| crystal | space group | case | observed | functional | result |
|---|---|---|---|---|---|
| γ-copper(I) iodide | - | - | a = 6.044 Å (neutron diffraction) | r2SCAN-L | lattice parameter a 6.051 Å |
| Sc5Ge3 | P63/mcm | - | - | DFT-LDA | V/N 19 Å³/atom |
| Nd3Ni13B2 | P6/mmm | - | volume 13.14 Å³/atom (diffraction) | GGA-PBE | V/N 13 Å³/atom |
| karrooite (magnesium dititanate) | Cmcm | - | - | MS2 | C33 268 GPa; C44 81.0 GPa; C66 54.0 GPa |
| Tm2CdS4 | Fd-3m | - | - | r2SCAN0 | E_f -2.1 eV/atom |
| LiGdF4 | I41/a | - | - | r2SCAN+rVV10 | site-resolved spin magnetic moment of Gd 6.87 μB |
| manganese phosphorus triselenide | R-3 | structure relaxed with r2SCAN+rVV10 | band gap 2.29 eV (295 K, optical transmission) | G₀W₀@r2SCAN with spin-orbit coupling | theoretical band-gap energy 2.6 eV |
| BiMn2O5 | Pbam | - | bulk modulus 138 GPa (synchrotron powder XRD in diamond anvil cell) | PET-OMat, Reuss's bound at 300 K, on a structure that the potential relaxed and DFT didn't | compression modulus 114 GPa |
| Co2Si | Pnma | - | formation enthalpy -27.6 kcal/mol, or -0.399 eV/atom (Co2Si type, orthorhombic) | optB88-vdW | E_f -0.4 eV/atom |
| molybdenum diiodide | Cmce | - | - | LAK | net magnetization 0.0 Bohr magnetons per atom |
| 1T-VSe2 | P-3m1 | - | a = 3.355, c = 6.134 Å (CdI2 type) | LAK | lattice parameter a 3.485 Å; c 6.471 Å |
| KAg2SbS3 | P-1 | - | - | optB86b-vdW | lattice parameter a 6.711 Å; b lattice parameter 9.418 Å; c 10.786 Å; interaxial angle alpha 90.10 degrees; β 93.34 degrees; unit cell angle ∠(a, b) 91.09 degrees |
| SrMg3SiN4 | I41/a | - | optical gap 3.9 eV (tetragonal, UCr4C4-type) | vdW-DF-cx | theoretical band-gap energy 2.6 eV |
| spinel FeV2O4 | - | - | ordered moment 0.85 μB (spinel, for V) | optB88-vdW | site-resolved spin magnetic moment of Fe 3.09 μB; site-resolved spin magnetic moment of V 1.48 μB |
| BaMn2P2 | I4/mmm | - | - | HSEsol | isotropic modulus of rigidity 36.5 GPa; isotropic Young's modulus 90.0 GPa; ν (polycrystalline) 0.234; C11 130 GPa; C12 15.6 GPa; C13 32.0 GPa |
| CuSiO3·H2O | R-3 | - | formation enthalpy -324.8 kcal/mol for CuSiO3(H2O), or -1.761 eV/atom (dioptase) | r2SCANh | E_f -1.7 eV/atom |